First-principles data

Formula	Space group	System	Method	Remark	Result	lab value
YO	Fm-3m, no. 225	(001) facet, film 7.2 angstroms in thickness	PBE	-	mean nearest-neighbour (NN) spacing 2.384 angstrom; slab thickness between the outermost nuclei 4.920 angstrom; shortest interatomic distance 2.356 angstrom	-
Ti2S3Se	P3m1, no. 156	Vac_S⁰ center (site 1 of 3), 24 atoms/cell	LDA	doubtful	density of electronic states g(E) within roughly 0.4 eV on either side of the Fermi level 0.465 states/eV per atom	-
BiSb3Se6	-	two-dimensional crystal	TPSS	-	theoretical widest DOS gap near the Fermi level EF 0.656 eV; theoretical HOMO-LUMO gap 0.656 eV	-
Mo3ReS8	-	two-dimensional crystal	rev-vdW-DF2	-	E_form -0.83 eV/atom	-
HfTiO4	P-42_1m, no. 113	(100) facet, film 4.7 angstroms in thickness	PBE	-	IP 7.56 eV	-
HfTiSi2	P2_1/m, no. 11	(010) facet, film 3.7 angstroms in thickness	PBEsol	-	vacuum work function 4.19 eV	-
SrAg2	Imma	neutral Sr vacancy, 24-atom cell	PBEsol	doubtful: the average over energy may be far from the value at the Fermi level itself, and can even change the other way	density of electronic states g(E) within roughly 0.4 eV on either side of the Fermi level 0.345 states/eV per atom	-
α-cristobalite-like CO2	P41212	(100) surface, 4.0 Å film	r2SCAN	-	theoretical direct gap Eg,dir 5.365 eV	-
SnSeO4	Pnma, no. 62	Bi_Sn center, 1-in-4 replacement	BLYP	doubtful: it includes the strain energy of another functional's geometry	substitution energy E_sub 0.36 eV	-
CoNiSi4	P4/mmm	Zn substituting for Co, 1 in 4	PBEsol	-	substitution energy E_sub 3.67 eV	-
Pd3Li	Pm-3m	Pb substituting for Li, 1 in 8	MS2	-	density of electronic states g(E) within roughly 0.4 eV on either side of the Fermi level 0.785 states/eV per atom	-
HfZr4Se10	R-3m, no. 166	(10-11) facet, film 8.5 angstroms in thickness	PBEsol	-	mean nearest-neighbour (NN) spacing 2.584 angstrom; slab thickness between the outermost nuclei 8.177 angstrom; shortest interatomic distance 2.490 angstrom	-
LaRu2As2	I4/mmm, no. 139	(100) facet, film 8.4 angstroms in thickness	r2SCAN	-	surface energy 1.42 J m-2	-
Co3NiSi8	I4/mmm	-	PBE	-	density of electronic states g(E) within roughly 0.4 eV on either side of the Fermi level 0.260 states/eV per atom	-
CdHg5Zn2S4Se4	Amm2	-	PET-OMAD-S (machine-learned potential)	-	polycrystalline shear wave velocity 1.563 km s⁻¹; Debye temperature from elastic constants 178.8 K	-
antifluorite Mg2Ge	-	(111) facet, film 14.8 angstroms in thickness	rSCAN	-	theoretical bandgap 0.68 eV	bulk Mg2Ge (antifluorite, Fm-3m): band gap 0.54 eV (298 K, indirect)
TiVO4	Pmn2_1, no. 31	(100) facet, film 8.7 angstroms in thickness	MACE-MPA-0 (machine-learned potential)	-	surface energy 0.98 J m-2	-
low cristobalite (SiO2)	-	(100) facet, film 5.1 angstroms in thickness	PBE	-	theoretical direct gap Eg,dir 5.694 eV	bulk SiO2 (P42/mnm): optical gap 8.75 eV (single crystal, 290 K, optical absorption threshold)
LaCuOSe	P4/nmm, no. 129	-	HSE03	-	theoretical direct gap Eg,dir 2.493 eV	band gap 2.8 eV (direct)
GaAl2PAs2	Imm2, no. 44	(010) facet, film 6.0 angstroms in thickness	HSE06@PBE	-	IP 5.77 eV	-
hexagonal La2O2S	P-3m1, no. 164	(11-20) facet, film 6.1 angstroms in thickness	PBE+D3	doubtful: it includes the strain energy of another functional's geometry	surface energy 1.16 J m-2	-
Fe	Fm-3m	-	PBEsol	doubtful	density of electronic states g(E) within roughly 0.2 eV on either side of the Fermi level 1.627 states/eV per atom; mean Fermi velocity ⟨vF⟩ 3.761 10⁵ m/s	-
Cd2ZnTe3	I-4m2, no. 119	(100) facet, film 9.1 angstroms in thickness	PBE+D3(BJ)	-	EA 3.63 eV	-
Zn2SeTe	P3m1	neutral Zn vacancy (site 5 of 6), 36-atom cell, from the pure elements	MACE-MPA-0 (machine-learned potential)	-	formation enthalpy 2.13 eV	-
WMoGeSi3	Amm2, no. 38	(010) facet, film 9.2 angstroms in thickness	PET-MAD-S 1.6 (machine-learned potential)	-	surface energy 1.97 J m-2	-
rock-salt ZrC	-	-	AM05	-	density of electronic states g(E) within roughly 0.4 eV on either side of the Fermi level 0.160 states/eV per atom	-
WMoS4	-	sheet	PBE	-	E_form -0.87 eV/atom	-
CdPbSe2	P4/mmm, no. 123	-	SCAN	doubtful: it includes the strain energy of another functional's geometry	mixing energy relative to PbSe and CdSe in the Fm-3m structure 56.92 meV per atom	-
WNb2	P-3m1, no. 164	Ta_W center, in-plane biaxial strain of +1%, (0001) orientation (pseudocubic {111}), 1-in-9 substitution	PBE	-	density of electronic states g(E) within roughly 0.4 eV on either side of the Fermi level 0.960 states/eV per atom	-
Ag6Cr2O8BrCl	P4mm	-	PBE+D2	doubtful: it includes the strain energy of another functional's geometry	E_form -0.93 eV/atom	-
IrCoSi2	P21	(001) surface, 4.6 Å film	MACE-MPA-0+D3(BJ) (machine-learned potential)	-	surface energy 2.33 J m-2	-
Si2SnGe	P-4m2, no. 115	-	r2SCAN	-	theoretical density 4.252 g/cm3; mean nearest-neighbour (NN) spacing 2.474 angstrom; Sn–neighbour distance averaged over the 4 closest atoms 2.568 angstrom; Ge–neighbour distance averaged over the 4 closest atoms 2.443 angstrom	-